Computed values

At the LDA level, MgPb4Te4Se (space group C2/m) shows a volume of 29.8 A^3/atom.

In the lab, NaLuS2 (R-3m) shows a volume of 21.69 Å³/atom (300 K, diffraction). At the vdW-DF2 level, rhombohedral NaLuS2 (space group R-3m) shows a volume of 23.1 A^3/atom.